- CoNiGeSi (Pmc21), -1% uniaxial strain along [001]: DFT-PBEsol atomic volume 12.3 Å^3/atom
- Na₂SeO₄ (Fddd), +0.8% uniaxial strain along [001]: PBE+D3(BJ) atomic volume 14.2 Å^3/atom [expt.: unstrained Na2SeO4 (Fddd): volume 13.94 Å³/atom (diffraction)]
- AuSbPI (Pmc21): PBE+D3(BJ) atomic volume 24.4 Å^3/atom
- AgW₂ (Fmmm), +0.75% uniaxial strain along [100]: EAM (force field) atomic volume 16.9 Å^3/atom
- CuAuHf₂Si₄ (P-4m2): DFT-PBEsol atomic volume 15.6 Å^3/atom
- ZnCd₄Mg₂Se₇ (R3m), +3% uniaxial strain along [0001]: PET-OMAD-S (machine-learned potential) atomic volume 27.0 Å^3/atom
- Sn₂WNbTe₈ (P3m1), at 6 GPa: rev-vdW-DF2 atomic volume 24.8 Å^3/atom
- Pt₄CoFe₃ (C2/m), +0.5% uniaxial strain along [001]: PET-OMat-S (machine-learned potential) atomic volume 13.9 Å^3/atom
- ordered In₀.₅Al₀.₅P₀.₇₅Sb₀.₂₅ (Pm): DFT-PBEsol atomic volume 24.9 Å^3/atom
- Na3ScAs2 (Cmmm), at 2 GPa: DFT-r2SCAN atomic volume 27.9 Å^3/atom
- SnTiPb₂O₆ (Fm-3m): DFT-PBE atomic volume 13.2 Å^3/atom
- CoGa3 (P42/mnm), -1% uniaxial strain along [100]: SevenNet-l3i5 (machine-learned potential) atomic volume 16.0 Å^3/atom [expt.: unstrained CoGa3 (P42/mnm): volume 15.64 Å³/atom (diffraction)]
- PbTiBa₂O₆ (Amm2), -3% uniaxial strain along [100]: r²SCAN+rVV10 atomic volume 14.3 Å^3/atom
- TiCl₄ (P2/c): PBE+D3(BJ) atomic volume 24.8 Å^3/atom [expt.: TiCl4 (P21/c): volume 29.62 Å³/atom (150 K, diffraction)]
- cubic perovskite CdKF₃, at 12 GPa: DFT-PBEsol atomic volume 14.7 Å^3/atom [expt.: CdKF3 (Pnma) at ambient pressure: volume 16.13 Å³/atom (diffraction)]
- Zr2CN (P4/mmm): DFT-PBE atomic volume 12.5 Å^3/atom